DFT results

cheremnykhite (Pb3Zn3V2TeO14) | r2SCAN+rVV10 | volume 14.3 Å³ per atom; vs observed: volume 14.47 Å³/atom (293 K, diffraction)
Zn2GaAlTe4 (space group I-42m, #121) | r2SCAN+rVV10 | formation energy -0.29 eV per atom
PbHfF6 (space group Cmme) | r²SCAN | magnetic moment 0.00 μB per atom
Ti2NiC2 (space group I4/mmm, #139) | r²SCAN | formation energy -0.71 eV per atom
HgPd2F6 (space group Pmn21, #31) | r²SCAN | density 6.50 g/cm³ | energy above competing phases 51 meV/atom | cohesive energy 2.98 eV/atom
In3AlAs2P2 (space group Pmc21, #26), gap: HSE06, wavelength: 589, thickness: 500 | r2SCAN+rVV10 with independent particles and HSE06's gap | electronic permittivity by independent particles 9.20
Bi4O5Se (space group P2/c, #13) | r2SCAN+rVV10 | density 9.41 g/cm³ | cohesive energy 3.91 eV/atom
LiMnPtSi (space group F-43m, #216) | r²SCAN | formation energy -0.63 eV per atom
FeV2SbO8 (space group Cmmm, #65) | r2SCAN+U | density 5.41 g/cm³
Zr2Be3Si (space group P63/mmc) | GGA-PBE | magnetic moment 0.00 μB per atom
ZnCr5S8 (space group I-4m2) | r²SCAN | volume 18.0 Å³ per atom
CsCr2F6 (space group Imma, #74) | r2SCAN+rVV10 | density 4.13 g/cm³ | energy above competing phases 10 meV/atom | cohesive energy 4.57 eV/atom | states at Fermi level 0.32 per eV per atom
La2MnH6 (space group Fm-3m, #225) | r²SCAN | largest atomic moment 0.26 μB | magnetisation 0.07 T | size of the spin polarisation at Fermi level 52 % | lead of parallel spins over the best other order 21 meV per magnetic atom
MgV(OH)6 (space group R3, #146) | r2SCAN+U+rVV10 | largest atomic moment 0.83 μB | magnetisation 0.11 T | lead of parallel spins over the best other order 1 meV per magnetic atom
CrCl3 (space group C2/m) | r2SCAN+U (remark: the magnetic order is undecided) | largest atomic moment 2.75 μB | magnetisation 0.37 T | lead of parallel spins over the best other order 0.0 meV per magnetic atom; vs observed: CrCl3 (hexagonal): ordered moment 2.7 μB (for Cr, neutron diffraction); CrCl3 (phase not stated): saturation magnetisation 0.387 T
LuAgSe2 (space group R-3m) | r2SCAN+rVV10 | formation energy -1.33 eV per atom